Calculated properties

Crystal; Symmetry; System; experiment; Theory; Result
3R-tungsten(IV) sulfide; -; at 1 GPa; WS2 (P63/mmc) at ambient pressure: thermal conductivity 53 W/(m K) (bilayer), thermal conductivity 124 W/(m K) (in the basal plane, 295 K), thermal conductivity 1.7 W/(m K) (along c, 295 K); PET-OMat-S+D3(BJ) (machine-learned potential); "mean lattice thermal conductivity at 300 K 126.4 W/(m K); lattice thermal conductivity across the c axis at 300 K 187.7 W/(m K); lattice thermal conductivity along the c axis at 300 K 3.738 W/(m K); mean lattice thermal conductivity at 300 K with a single isotope of each element 174.6 W/(m K)"
Al2GaN3; P3m1, trigonal; -1% uniaxial strain along [0001]; -; r2SCAN; "lattice constant a 3.126 Å; lattice constant c 7.570 Å; density 4.295 g/cm³; mean distance to the nearest neighbour 1.889 Å; shortest distance from Ga to its first shell of neighbours 1.927 Å; longest distance from Ga to its first shell of neighbours 1.949 Å"